Computed values

With DFT (r2SCAN), we obtain for Cs3RbHg2Sn2 in Pm, monoclinic a calculated smallest direct gap of 0.55 eV and a calculated E_gap with SO coupling of 0.53 eV.
With hybrid DFT (HSE06), we obtain for K2Fe(CO3)(PO4) in P21/m a calculated smallest direct gap of 3.51 eV.
With hybrid DFT (HSE06), we obtain for Gd2H2IBr3 in P3m1, trigonal a calculated smallest direct gap of 4.17 eV and a calculated E_gap with SO coupling of 3.69 eV.
Calculations on bismuth oxysulfide in I4/mmm, tetragonal with GW (G0W0 from r2SCAN) yield a calculated smallest direct gap of 2.39 eV, a spectral weight of the quasiparticle peak at the VBM of 0.75, a Z_CBM of 0.81, a calculated E_gap with SO coupling of 1.33 eV and a calculated minimum vertical band gap in the presence of SOC of 2.03 eV.
With hybrid DFT (HSE06), we obtain for cesium hexafluoroantimonate in R-3, rhombohedral a calculated smallest direct gap of 7.93 eV, a calculated E_gap with SO coupling of 7.83 eV and a calculated minimum vertical band gap in the presence of SOC of 7.93 eV.
With hybrid DFT (HSE06), we obtain for C4H8Li2N8O10 in P-1, triclinic a calculated smallest direct gap of 4.01 eV and a calculated E_gap with SO coupling of 3.71 eV.
With r2SCAN+rVV10, we obtain for (H5O2)2(SeO4) in P-42_1c, tetragonal a calculated smallest direct gap of 5.10 eV.
Calculations on Fr2VS2 in Ibam, orthorhombic with hybrid DFT (HSE06) yield a calculated smallest direct gap of 1.42 eV and a calculated E_gap with SO coupling of 1.43 eV.
With hybrid DFT (HSE06), we obtain for RhPSe in P21/c a calculated smallest direct gap of 1.54 eV and a calculated E_gap with SO coupling of 0.92 eV.
Calculations on Ra2YBiO6 in Fm-3m with DFT (r2SCAN) yield a calculated smallest direct gap of 2.58 eV and a calculated E_gap with SO coupling of 2.62 eV.
With r2SCAN+rVV10, we obtain for Pb2AcPaSe6 in R3, rhombohedral a calculated smallest direct gap of 1.52 eV and a calculated E_gap with SO coupling of 1.22 eV.
With r2SCAN+rVV10, we obtain for CsPbHgBr5 in C2/c, monoclinic a calculated smallest direct gap of 2.27 eV and a calculated E_gap with SO coupling of 2.04 eV.
With r2SCAN+rVV10, we obtain for AsPS3 in Ima2, orthorhombic a calculated smallest direct gap of 1.83 eV.
Calculations on BaYAlSe4 in P21/m with hybrid DFT (HSE06) yield a calculated smallest direct gap of 2.42 eV and a calculated E_gap with SO coupling of 2.14 eV.
Calculations on CsSmTe2 in R-3m, rhombohedral with hybrid DFT (HSE06) (remark: 4f levels left out) yield a calculated smallest direct gap of 2.70 eV, a calculated E_gap with SO coupling of 1.56 eV and a calculated minimum vertical band gap in the presence of SOC of 2.45 eV.
In the lab, CuTaO3 (R-3c) shows a band gap of 2.23 eV (powder, diffuse reflectance). Calculations on CuTaO3 in R-3, rhombohedral with hybrid DFT (HSE06) yield a calculated smallest direct gap of 2.98 eV, a calculated E_gap with SO coupling of 2.94 eV and a calculated minimum vertical band gap in the presence of SOC of 2.94 eV.
With hybrid DFT (HSE06), we obtain for C13H14Cl2CoN2 in Imm2, orthorhombic a calculated smallest direct gap of 3.69 eV.
Calculations on yttrium oxytungstate in P2_12_12_1, orthorhombic with GW (G0W0 from r2SCAN) yield a calculated smallest direct gap of 5.47 eV, a spectral weight of the quasiparticle peak at the VBM of 0.76, a Z_CBM of 0.80, a calculated E_gap with SO coupling of 5.39 eV and a calculated minimum vertical band gap in the presence of SOC of 5.39 eV.
With hybrid DFT (HSE06), we obtain for BaB2Se6 in Cmce a calculated smallest direct gap of 2.71 eV and a calculated E_gap with SO coupling of 2.71 eV.
Calculations on Ca2CuO2Br2 in I4/mmm with hybrid DFT (HSE06) yield a calculated smallest direct gap of 3.55 eV.
With hybrid DFT (HSE06), we obtain for RbErMgCl6 in P-31c, trigonal (remark: 4f levels left out) a calculated smallest direct gap of 6.95 eV.
Calculations on SrGdCuTeS2 in Cmcm, orthorhombic with hybrid DFT (HSE06) yield a calculated smallest direct gap of 1.53 eV and a calculated E_gap with SO coupling of 1.46 eV.
With r2SCAN+U, we obtain for Na2InPuBr6 in R3, rhombohedral a calculated smallest direct gap of 1.70 eV and a calculated E_gap with SO coupling of 1.76 eV.
With hybrid DFT (HSE06), we obtain for KTlZnCl4 in P2_1/m, monoclinic a calculated smallest direct gap of 5.52 eV, a calculated E_gap with SO coupling of 5.12 eV and a calculated minimum vertical band gap in the presence of SOC of 5.23 eV.